{"formula": "tetradymite-type Sb2SeTe2", "sg": "R-3m", "case": "-1.5% uniaxial strain along [11-20]", "xc": "PBE+D3(BJ)", "remark": "without LO-TO splitting", "highest phonon wavenumber at q = 0 (without LO–TO splitting) [cm⁻¹]": 182, "measured": "unstrained Sb2SeTe2 (rhombohedral tetradymite-type, R-3m): highest zone-centre phonon 168 cm⁻¹ (300 K, polarised micro-Raman)"}
{"formula": "B2 CoHf", "sg": "#221", "xc": "PBEsol", "remark": "not the ground state; without LO-TO splitting", "highest phonon wavenumber at q = 0 (without LO–TO splitting) [cm⁻¹]": 172}
{"formula": "Ru3Mo5", "sg": "C2/m", "xc": "PET-MAD-S 1.6 (machine-learned potential)", "remark": "without LO-TO splitting", "highest phonon wavenumber at q = 0 (without LO–TO splitting) [cm⁻¹]": 246}
{"formula": "CoAl₃", "sg": "#123", "case": "(001) biaxial strain, ε∥ = +2.4%, ε⊥ = 0", "xc": "PBEsol", "remark": "without LO-TO splitting", "highest phonon wavenumber at q = 0 (without LO–TO splitting) [cm⁻¹]": 299}
{"formula": "B2 RuAl", "sg": "#221", "case": "external pressure of 6 GPa", "xc": "LAK", "remark": "without LO-TO splitting", "highest phonon wavenumber at q = 0 (without LO–TO splitting) [cm⁻¹]": 332}
{"formula": "SrInAl₂As", "sg": "#156", "xc": "MACE-MPA-0 (machine-learned potential)", "remark": "without LO-TO splitting", "highest phonon wavenumber at q = 0 (without LO–TO splitting) [cm⁻¹]": 219}
{"formula": "ordered Sn₀.₂₅Si₀.₇₅C", "sg": "#156", "case": "+3% equibiaxial strain in (0001)", "xc": "PBEsol", "remark": "without LO-TO splitting", "highest phonon wavenumber at q = 0 (without LO–TO splitting) [cm⁻¹]": 866}
{"formula": "ZrSiO₄", "sg": "#113", "xc": "PBE", "remark": "without LO-TO splitting", "highest phonon wavenumber at q = 0 (without LO–TO splitting) [cm⁻¹]": 831, "measured": "ZrSiO4 (zircon, tetragonal, I41/amd): highest zone-centre phonon 1008 cm⁻¹ (Raman spectroscopy)"}
{"formula": "InAlSe₃", "sg": "#194", "xc": "PET-OMat-S (machine-learned potential)", "remark": "without LO-TO splitting", "highest phonon wavenumber at q = 0 (without LO–TO splitting) [cm⁻¹]": 341}
{"formula": "FeTeS", "sg": "#31", "case": "shear strain of +6.75% between the [001] and [100] directions", "xc": "PET-OMat-S+D3(BJ) (machine-learned potential)", "remark": "without LO-TO splitting", "highest phonon wavenumber at q = 0 (without LO–TO splitting) [cm⁻¹]": 356}
{"formula": "TiIn", "sg": "#221", "case": "lattice parameters set to HfIn values", "xc": "PBEsol", "remark": "without LO-TO splitting", "highest phonon wavenumber at q = 0 (without LO–TO splitting) [cm⁻¹]": 169}
{"formula": "Ga7P4As2Sb", "sg": "R3m", "xc": "PET-OMAD-S+D3(BJ) (machine-learned potential)", "remark": "without LO-TO splitting", "highest phonon wavenumber at q = 0 (without LO–TO splitting) [cm⁻¹]": 376}
{"formula": "C", "sg": "Fd-3m", "xc": "PBE", "remark": "without LO-TO splitting", "highest phonon wavenumber at q = 0 (without LO–TO splitting) [cm⁻¹]": 1289, "measured": "highest zone-centre phonon 1332.3 cm⁻¹ (diamond, Raman)"}
{"formula": "Ru₂Cu", "sg": "#225", "xc": "PBEsol", "remark": "without LO-TO splitting", "highest phonon wavenumber at q = 0 (without LO–TO splitting) [cm⁻¹]": 304}
{"formula": "LaPd₂P₂", "sg": "#139", "xc": "PBE", "remark": "without LO-TO splitting", "highest phonon wavenumber at q = 0 (without LO–TO splitting) [cm⁻¹]": 372}
{"formula": "VS₂", "sg": "#164", "xc": "PBE+D3(BJ)", "remark": "without LO-TO splitting", "highest phonon wavenumber at q = 0 (without LO–TO splitting) [cm⁻¹]": 450, "measured": "highest zone-centre phonon 390 cm⁻¹ (powder, 5 K, far-infrared absorption in a CsI pellet)"}
{"formula": "Hf₄AlN₃", "sg": "#194", "xc": "PET-OMAD-S (machine-learned potential)", "remark": "without LO-TO splitting", "highest phonon wavenumber at q = 0 (without LO–TO splitting) [cm⁻¹]": 558}
{"formula": "NbAs", "sg": "I41md", "case": "on the lattice of NbP", "xc": "PBEsol", "remark": "without LO-TO splitting", "highest phonon wavenumber at q = 0 (without LO–TO splitting) [cm⁻¹]": 315, "measured": "unstrained NbAs (body-centred tetragonal, non-centrosymmetric (C4v), I41md): highest zone-centre phonon 275 cm⁻¹ (single crystal, 300 K, Raman spectroscopy)"}
{"formula": "SnPb₃Se₄", "sg": "#221", "xc": "PBE+rVV10L", "remark": "without LO-TO splitting", "highest phonon wavenumber at q = 0 (without LO–TO splitting) [cm⁻¹]": 97}
{"formula": "Mg₂H₂SiO₅", "sg": "#44", "xc": "MACE-MPA-0 (machine-learned potential)", "remark": "without LO-TO splitting", "highest phonon wavenumber at q = 0 (without LO–TO splitting) [cm⁻¹]": 3595}
{"formula": "marcasite-type RuAs₂", "xc": "SevenNet-l3i5 (machine-learned potential)", "remark": "without LO-TO splitting", "highest phonon wavenumber at q = 0 (without LO–TO splitting) [cm⁻¹]": 293}
{"formula": "ordered PbSnS₁.₅Te₀.₅", "sg": "#47", "xc": "PET-OMat-S (machine-learned potential)", "remark": "without LO-TO splitting", "highest phonon wavenumber at q = 0 (without LO–TO splitting) [cm⁻¹]": 188}
{"formula": "BaMg₂Bi₂", "sg": "#164", "case": "under uniaxial strain of +2.4% in the [0001] direction, other dimensions fixed", "xc": "LDA", "remark": "without LO-TO splitting", "highest phonon wavenumber at q = 0 (without LO–TO splitting) [cm⁻¹]": 221}
{"formula": "perovskite-type LaRh₃B", "xc": "WC", "remark": "without LO-TO splitting", "highest phonon wavenumber at q = 0 (without LO–TO splitting) [cm⁻¹]": 486}
{"formula": "HT-LiCoO₂", "xc": "PBE", "remark": "without LO-TO splitting", "highest phonon wavenumber at q = 0 (without LO–TO splitting) [cm⁻¹]": 569, "measured": "highest zone-centre phonon 595 cm⁻¹ (rhombohedral layered, Raman spectroscopy)"}
{"formula": "ZrGeO4", "sg": "Cmmm", "xc": "MACE-MPA-0 (machine-learned potential)", "remark": "without LO-TO splitting", "highest phonon wavenumber at q = 0 (without LO–TO splitting) [cm⁻¹]": 742, "measured": "ZrGeO4 (I41/a): highest zone-centre phonon 802 cm⁻¹ (powder, Raman spectroscopy)"}
{"formula": "TlInClBr", "sg": "#99", "xc": "PET-OMat-S (machine-learned potential)", "remark": "without LO-TO splitting", "highest phonon wavenumber at q = 0 (without LO–TO splitting) [cm⁻¹]": 126}
{"formula": "ordered Cd₀.₅Zn₀.₅S", "sg": "#115", "xc": "PET-MAD-S 1.6 (machine-learned potential)", "remark": "without LO-TO splitting", "highest phonon wavenumber at q = 0 (without LO–TO splitting) [cm⁻¹]": 314}
{"formula": "CuAlTe2", "sg": "P3m1", "case": "-2% biaxial strain in the (0001) plane", "xc": "AM05", "remark": "without LO-TO splitting", "highest phonon wavenumber at q = 0 (without LO–TO splitting) [cm⁻¹]": 350}
{"formula": "ordered In₀.₅Ga₀.₅Te", "sg": "#187", "xc": "MACE-MPA-0+D3(BJ) (machine-learned potential)", "remark": "without LO-TO splitting", "highest phonon wavenumber at q = 0 (without LO–TO splitting) [cm⁻¹]": 240}
{"formula": "cuprite (Cu₂O)", "case": "+1.2% equibiaxial strain in (001)", "xc": "AM05", "remark": "without LO-TO splitting", "highest phonon wavenumber at q = 0 (without LO–TO splitting) [cm⁻¹]": 659, "measured": "unstrained Cu2O (cuprite, Pn-3m): highest zone-centre phonon 605 cm⁻¹ (single crystal, infrared reflectance with Kramers-Kronig transformation)"}
{"formula": "In₆GaP₇", "sg": "#160", "xc": "GFN1-xTB (tight binding)", "remark": "without LO-TO splitting", "highest phonon wavenumber at q = 0 (without LO–TO splitting) [cm⁻¹]": 362}